Computed values

According to DFT (PBEsol), tetragonal CoRu2Cu (P4/mmm, #123) has an elastic constant C12 of 202.1 GPa, an elastic constant C13 of 209.0 GPa, an elastic constant C33 of 332.8 GPa, an elastic constant C44 of 171.3 GPa, a largest spin moment on one atom of 0.720 μB and a Poisson's ratio (Hill average) of 0.304.

At the DFT (PBEsol) level, MnAuIn (I4mm) shows an elastic constant C12 of 72.00 GPa, an elastic constant C13 of 86.12 GPa, an elastic constant C33 of 114.2 GPa, an elastic constant C44 of 40.48 GPa, a largest spin moment on one atom of 3.499 μB and an orbital moment of the most magnetic element of 0.000 μB.

According to DFT (PBEsol), Mn2GaAl (P4/mmm) has an elastic constant C12 of 166.1 GPa, an elastic constant C13 of 148.8 GPa, an elastic constant C33 of 232.8 GPa, an elastic constant C44 of 97.43 GPa, a largest spin moment on one atom of 1.840 μB and a Poisson's ratio (Hill average) of 0.367.

According to DFT (PBEsol), AlB2-type chromium diboride has an elastic constant C12 of 185.4 GPa, an elastic constant C13 of 218.9 GPa, an elastic constant C33 of 227.2 GPa, an elastic constant C44 of 183.6 GPa, a largest spin moment on one atom of 0.556 μB and a Poisson's ratio (Hill average) of 0.269. Experiment gives CrB2 (P6/mmm) a C12 of 117.3 GPa (single crystal, 300 K, rectangular parallelepiped resonance), a C13 of 119.7 GPa (single crystal, 300 K, rectangular parallelepiped resonance), a C33 of 343.3 GPa (single crystal, 300 K, rectangular parallelepiped resonance), a C44 of 143.1 GPa (single crystal, 300 K, rectangular parallelepiped resonance), an ordered moment of 0.5 μB (hexagonal C32 (AlB2-type), single crystal, for Cr, neutron scattering) and a Poisson's ratio of 0.207 (300 K, Hill average of measured elastic constants).

According to optB86b-vdW, cubic triiron silicide (Fm-3m, #225) has an elastic constant C12 of 180.6 GPa, an elastic constant C44 of 150.1 GPa, a largest spin moment on one atom of 2.468 μB and a Poisson's ratio (Hill average) of 0.297. In the lab, it shows a C12 of 156 GPa (single crystal, 293 K, ultrasonic), a C44 of 135 GPa (single crystal, 293 K, ultrasonic) and an ordered moment of 2.4 μB (for Fe).

At the DFT (PBEsol) level, cubic HfPdFeGa (F-43m, #216) (remark: not the ground state) shows an elastic constant C12 of 159.3 GPa, an elastic constant C44 of 72.41 GPa, a largest spin moment on one atom of 0.975 μB, a Poisson's ratio (Hill average) of 0.376, a longitudinal speed of sound in a polycrystal of 4.536 km/s and a transverse speed of sound in a polycrystal of 2.020 km/s.

According to DFT (PBEsol), cubic GdAu2Mg (Fm-3m, #225) has an elastic constant C12 of 77.10 GPa, an elastic constant C44 of 13.48 GPa, a largest spin moment on one atom of 7.000 μB, a Poisson's ratio (Hill average) of 0.417, a longitudinal speed of sound in a polycrystal of 3.098 km/s and a transverse speed of sound in a polycrystal of 1.171 km/s.

According to DFT (PBEsol), tetragonal MnCuGa2 (P4/mmm, #123) has an elastic constant C12 of 58.08 GPa, an elastic constant C13 of 116.2 GPa, an elastic constant C33 of 171.6 GPa, an elastic constant C44 of 50.17 GPa, a largest spin moment on one atom of 2.353 μB and a magnetocrystalline anisotropy (positive for an easy axis) of 0.080 meV/atom.

At the DFT (r2SCAN) level, tetragonal Pt2CuAl4 (I4/mmm, #139) (remark: doubtful) shows an elastic constant C12 of 55.15 GPa.

According to GAM, tetragonal InSbS2 (P4/mmm, #123) has an elastic constant C12 of 28.68 GPa, an elastic constant C44 of 18.72 GPa and a longitudinal speed of sound in a polycrystal of 3.602 km/s.

At the DFT (r2SCAN) level, cubic AuRh7 (Fm-3m, #225) (remark: doubtful) shows an elastic constant C12 of 198.7 GPa, a Poisson's ratio (Hill average) of 0.293 and a longitudinal speed of sound in a polycrystal of 5.648 km/s.

At the DFT (PBEsol) level, NpPt2 (Fd-3m) shows an elastic constant C12 of 149.9 GPa, an elastic constant C44 of 99.44 GPa, a Poisson's ratio (Hill average) of 0.306, a longitudinal speed of sound in a polycrystal of 4.078 km/s, a transverse speed of sound in a polycrystal of 2.154 km/s and an elastic Debye temperature of 272.9 K.

At the DFT (PBEsol) level, tetragonal FeRhCo2 (P4/mmm, #123) shows an elastic constant C12 of 151.6 GPa, an elastic constant C13 of 132.9 GPa, an elastic constant C33 of 253.1 GPa, an elastic constant C44 of 143.7 GPa, a largest spin moment on one atom of 2.518 μB and a Poisson's ratio (Hill average) of 0.259.

According to DFT (r2SCAN), cubic WRhCoCu (F-43m, #216) (with the lattice vectors of NbRhCoCu) has an elastic constant C12 of 222.1 GPa, an elastic constant C44 of 110.8 GPa, a largest spin moment on one atom of 1.391 μB and a Poisson's ratio (Hill average) of 0.413.

At the DFT (PBEsol) level, ReCoIn (I4mm) shows an elastic constant C12 of 143.4 GPa, an elastic constant C13 of 153.7 GPa, an elastic constant C33 of 257.4 GPa, an elastic constant C44 of 67.15 GPa, a largest spin moment on one atom of 0.315 μB and a Poisson's ratio (Hill average) of 0.341.

At the DFT (r2SCAN) level, cubic GdAu2Pb (Fm-3m, #225) shows an elastic constant C12 of 83.53 GPa, an elastic constant C44 of 34.05 GPa, a largest spin moment on one atom of 7.094 μB and a Poisson's ratio (Hill average) of 0.407.

At the DFT (PBEsol) level, tetragonal AgNi (P4/mmm, #123) shows an elastic constant C12 of 101.0 GPa, an elastic constant C13 of 142.3 GPa, an elastic constant C33 of 185.4 GPa, an elastic constant C44 of 87.30 GPa, a largest spin moment on one atom of 0.297 μB and a Poisson's ratio (Hill average) of 0.349.

According to DFT (LDA), L21 Co2FeGe has an elastic constant C12 of 228.8 GPa, an elastic constant C44 of 124.6 GPa, a largest spin moment on one atom of 2.623 μB, a Poisson's ratio (Hill average) of 0.417, a longitudinal speed of sound in a polycrystal of 5.496 km/s and a transverse speed of sound in a polycrystal of 2.078 km/s.

According to DFT (PBEsol), tetragonal TiAg3 (I4/mmm, #139) has an elastic constant C12 of 99.62 GPa, an elastic constant C13 of 121.9 GPa, an elastic constant C33 of 147.0 GPa, an elastic constant C44 of 83.22 GPa, a largest spin moment on one atom of 0.393 μB and a Poisson's ratio (Hill average) of 0.355.

At the DFT (PBEsol) level, MgCo2Cd (P4/mmm) (remark: not the ground state) shows an elastic constant C12 of 116.5 GPa, an elastic constant C13 of 94.62 GPa, an elastic constant C33 of 138.3 GPa, an elastic constant C44 of 78.43 GPa, a largest spin moment on one atom of 1.247 μB and a Poisson's ratio (Hill average) of 0.342.

At the DFT (r2SCAN) level, cubic Co2InGe (Fm-3m, #225) shows an elastic constant C12 of 111.5 GPa, an elastic constant C44 of 0.85 GPa and a largest spin moment on one atom of 0.936 μB.

According to DFT (PBEsol), tetragonal UIn (P4/mmm, #123) has an elastic constant C12 of 33.62 GPa, an elastic constant C13 of 59.37 GPa, an elastic constant C33 of 190.7 GPa, an elastic constant C44 of 85.37 GPa, a Poisson's ratio (Hill average) of 0.226 and a longitudinal speed of sound in a polycrystal of 3.493 km/s.

According to DFT (PBEsol), MgLa2SiSe6 (R-3) (remark: doubtful: two programs disagree under PBEsol) has an elastic constant C12 of 55.11 GPa.

At the DFT (PBEsol) level, MgCoIrSn (F-43m) (on the lattice of MgRuIrSn) shows an elastic constant C12 of 127.8 GPa, an elastic constant C44 of 88.05 GPa, a largest spin moment on one atom of 0.440 μB, a Poisson's ratio (Hill average) of 0.361, a longitudinal speed of sound in a polycrystal of 4.249 km/s and a transverse speed of sound in a polycrystal of 1.982 km/s.

At the DFT (PBEsol) level, tetragonal Hf2CrNi (P4/mmm, #123) shows an elastic constant C12 of 118.8 GPa, an elastic constant C13 of 110.0 GPa, an elastic constant C33 of 227.9 GPa, an elastic constant C44 of 56.55 GPa, a largest spin moment on one atom of 0.591 μB and a Poisson's ratio (Hill average) of 0.339.

According to DFT (PBEsol), tetragonal Ti2CoCu (P4/mmm, #123) has an elastic constant C12 of 152.5 GPa, an elastic constant C13 of 148.1 GPa, an elastic constant C33 of 185.0 GPa, an elastic constant C44 of 46.13 GPa, a largest spin moment on one atom of 0.598 μB and a Poisson's ratio (Hill average) of 0.402.

At the hybrid DFT (HSE06) level, tetragonal TiCu2Al (P4/mmm, #123) (remark: doubtful) shows an elastic constant C12 of 76.60 GPa.

At the DFT (r2SCAN) level, tetragonal NbCo2Fe (P4/mmm, #123) (remark: not the ground state; doubtful: it relaxed to a cell whose proportions differ from the given one's by over 8%) shows an elastic constant C12 of 117.1 GPa, an elastic constant C13 of 166.9 GPa, an elastic constant C33 of 290.5 GPa, an elastic constant C44 of 120.7 GPa, a largest spin moment on one atom of 3.114 μB and an orbital moment of the most magnetic element of 0.052 μB.

According to DFT (PBEsol), Co3Ge (Pm-3m) has an elastic constant C12 of 108.1 GPa, an elastic constant C44 of 109.1 GPa, a largest spin moment on one atom of 0.952 μB, a Poisson's ratio (Hill average) of 0.257, a longitudinal speed of sound in a polycrystal of 5.246 km/s and a transverse speed of sound in a polycrystal of 2.999 km/s.

According to DFT (PBEsol), ScIrCoGe (F-43m) has an elastic constant C12 of 161.5 GPa, an elastic constant C44 of 78.23 GPa, a largest spin moment on one atom of 0.936 μB, a Poisson's ratio (Hill average) of 0.354, a longitudinal speed of sound in a polycrystal of 4.998 km/s and a transverse speed of sound in a polycrystal of 2.377 km/s.

According to DFT (r2SCAN), rhombohedral Cr2CdC (R3m, #160) has an elastic constant C12 of 90.89 GPa, an elastic constant C13 of 55.07 GPa, an elastic constant C33 of 247.2 GPa, an elastic constant C44 of 49.23 GPa, a largest spin moment on one atom of 1.777 μB and a Poisson's ratio (Hill average) of 0.277.

At the DFT (r2SCAN) level, NpN2 (Fm-3m) shows an elastic constant C12 of 111.6 GPa, an elastic constant C44 of 73.45 GPa, a largest spin moment on one atom of 1.646 μB, a Poisson's ratio (Hill average) of 0.302, a longitudinal speed of sound in a polycrystal of 5.541 km/s and a transverse speed of sound in a polycrystal of 2.953 km/s.